Simulation summary

formula; space group; functional; result; measured
CaZrO3; R-3c; r2SCAN meta-GGA; "ΔE_hull 35 meV per atom; energy of cohesion 6.82 eV per atom; ρ_calc 4.53 g cm⁻³"; CaZrO3 (perovskite type, Pnma): density 4.621 g/cm³ (X-ray cell volume)
cubic Ba2MgNpO6; #225; r2SCAN meta-GGA; average electron effective mass 24.00 m₀; -
monoclinic Cs2Rb2PuO6; #12; r2SCAN meta-GGA; "effective hole mass along a direction tilted 12° from the normal to the a–b plane 2.9 m₀; m*_h,b 3.9 m₀; m_h at 12° to [100] 7.2 m₀"; -
tetragonal ErCo9Si2; #141; r2SCAN meta-GGA; "orbital-resolved DOS at E_F for Er 5d (eV⁻¹ per Er atom) 0.46; orbital-resolved DOS at E_F for Co 3d (eV⁻¹ per Co atom) 0.84; orbital-resolved DOS at E_F for Si 3p (eV⁻¹ per Si atom) 0.34"; -
hexagonal Zr3ZnAl3Ge2; #189; r2SCAN meta-GGA; "modulus of rigidity 62.6 GPa; E 161 GPa; Poisson coefficient 0.28; ρ_calc 6.02 g cm⁻³; K 123 GPa; elastic anisotropy index Aᵁ 0.40"; -
orthorhombic Cu2CoSiS4; #31; r2SCAN meta-GGA; average volume per atom 17.6 A^3/atom; Cu2CoSiS4 (I-42m): volume 17.87 Å³/atom (diffraction)
tetragonal Sc2RhAl; #123; r2SCAN meta-GGA; worst-axis resistivity scaling figure of merit ρ_0 × λ 14.2 ×10⁻¹⁶ Ω m²; -
monoclinic CuGaTe4Cl4; #14; r2SCAN+rVV10; splitting of the top two valence bands 0.00 eV; -